First-principles data

| Crystal | Symmetry | Case | Theory | Remark | Result | experiment |
|---|---|---|---|---|---|---|
| chromium sulfur bromide (CrSBr) | Pmmn, orthorhombic | - | rev-vdW-DF2 | - | maximum spin magnetic moment on a single atom 2.886 μB | ordered moment 3.09 μB (for Cr, at 1.8 K, by neutron diffraction, on a powder) |
| zirconium monochloride (ZrCl) | R-3m, rhombohedral | two-dimensional crystal, 2-layer | r2SCAN | doubtful | mean density of states in a window of roughly ±0.2 eV centred on E_F 0.211 states/eV per atom | - |
| Cd2SeTe | P3m1 | - | PBEsol | - | volume 30.9 A^3/atom | - |
| Mn2GaAlSn2 | P4mm, tetragonal | neutral tin vacancy defect (next to 4 Al, 1 Ga and 4 Mn), 24-atom simulation cell, with respect to the elemental phases | WC | doubtful: it includes the strain energy of another functional's geometry | formation energy 2.43 eV | - |
| Sn2CGe (11-20) | R3m, rhombohedral | 5.9 Å thick | LDA | - | surface energy per unit area 0.53 J m-2 | - |
| GeSi4C | P3m1, trigonal | - | PBEsol | - | mean density of states in a window of roughly ±0.2 eV centred on E_F 0.134 states/eV per atom | - |
| Mg2ZnO3 | I4/mmm | (001) surface, 19.0 Å film | PBE | doubtful: it includes the strain energy of another functional's geometry | surface energy per unit area 0.80 J m-2 | - |
| Zn2SSe (11-20) | R3m, rhombohedral | 4.0 Å thick | rev-vdW-DF2 | - | conduction band minimum below the vacuum level 3.67 eV | - |
| germanium (Ge) | - | (110) facet, hydrogen-terminated film, 10.1 Å thick | PET-OMat-S (machine-learned potential) | - | surface energy γ relative to the bulk crystal and gas-phase H2 0.261 J m-2 | - |
| Cd4TeSe3 | P-43m, cubic | - | PBE+D3(BJ) | - | formation enthalpy -0.49 eV atom⁻¹ | - |
| BaPtGe | P213, cubic | - | PBE | - | formation enthalpy -0.89 eV atom⁻¹ | - |
| BiSbTe3 | R3m, rhombohedral | neutral tellurium vacancy defect (next to 3 Sb), 35-atom simulation cell, with respect to the elemental phases | PET-MAD-S 1.6+D3(BJ) (machine-learned potential) | - | formation energy 1.63 eV | - |